Within PET-OMat-S (machine-learned potential), NbRuCoPt in Pmmm ((001) in-plane biaxial strain of +3%) is found to have an average volume per atom of 14.8 Å^3/atom.

Ir8Ge in I4/mmm ((110) in-plane biaxial strain of +2%) was studied in r2SCAN meta-GGA, where its average volume per atom equals 14.6 Å^3/atom.

Pd8AgGe2 in C2/m was studied in DFT (PBEsol), where its average volume per atom equals 14.8 Å^3/atom.

Within PET-OMAD-S (machine-learned potential), K2PdSe2 in Immm is found to have an average volume per atom of 26.3 Å^3/atom.

Within r2SCAN meta-GGA, Mg2HfZrRh2Ga2 in P-4m2 (P-4m2 order with 67% unlike pairs) is found to have an average volume per atom of 17.0 Å^3/atom.

CrMoS4Cl in P4/nmm was studied in r2SCAN+rVV10, where its average volume per atom equals 24.3 Å^3/atom.

trirutile MgBi2O6 was studied in DFT (PBEsol), where its average volume per atom equals 12.8 Å^3/atom.

Within HSE06 hybrid DFT, HfV2WO10 in P4 (under an applied pressure of 10 GPa) is found to have an average volume per atom of 11.7 Å^3/atom.

wolframite-type NiMoO4 was studied in DFT (PBEsol), where its average volume per atom equals 10.2 Å^3/atom.

In2TeSe in P-6m2 was studied in vdW-DF2, where its average volume per atom equals 37.4 Å^3/atom.

Sr2TaNO3 in Immm was studied in PET-MAD-S 1.6 (machine-learned potential), where its average volume per atom equals 14.7 Å^3/atom.

Within r2SCAN meta-GGA, zincblende BeTe (under uniaxial strain of -1.2% in the [110] direction) is found to have an average volume per atom of 22.5 Å^3/atom.

Within DFT-LDA, ScGe2SbTe5 in P3m1 (under an applied pressure of 3 GPa) is found to have an average volume per atom of 26.7 Å^3/atom.

Co4CuRhAl2 in Cmmm was studied in DFT (PBEsol), where its average volume per atom equals 11.4 Å^3/atom.

chalcopyrite CuGaTe2 was studied in PET-OMat-S (machine-learned potential), where its average volume per atom equals 28.2 Å^3/atom.

Within LDA+U, C5FeS5 in C2/c is found to have an average volume per atom of 18.5 Å^3/atom.

Pb3ZrTiRuO9 in Amm2 (+1.2% biaxial strain in the (100) plane) was studied in r2SCAN+rVV10, where its average volume per atom equals 13.2 Å^3/atom.

TiV2SnS8 in P2/m was studied in HSE06+D3(BJ), where its average volume per atom equals 18.5 Å^3/atom.

Measurements on Sr2MnWO6 (P21/c) find a volume of 12.92 Å³/atom (diffraction). Sr2MnWO6 in P21/c was studied in CHGNet 0.3.0 (machine-learned potential) (remark: not the ground state), where its average volume per atom equals 13.5 Å^3/atom.

Within r2SCAN meta-GGA, Fe5Co6In in Immm ((001) in-plane biaxial strain of -0.8%) is found to have an average volume per atom of 11.9 Å^3/atom.

Within r2SCAN+D3(BJ)+SOC, C3Cl3BrN2S3 in P21/m is found to have an average volume per atom of 21.4 Å^3/atom.

Within HSE06 hybrid DFT, Mn3SnN in Cmcm (remark: doubtful: it relaxed to a cell whose proportions differ from the given one's by over 8%) is found to have an average volume per atom of 16.3 Å^3/atom.

RuNi2Pt2Pd in P4/mmm was studied in DFT (PBEsol), where its average volume per atom equals 13.2 Å^3/atom.

Experiment gives NiAs2 (Pnnm) a volume of 16.29 Å³/atom (diffraction). Within r2SCAN meta-GGA, rammelsbergite (NiAs2) is found to have an average volume per atom of 16.2 Å^3/atom.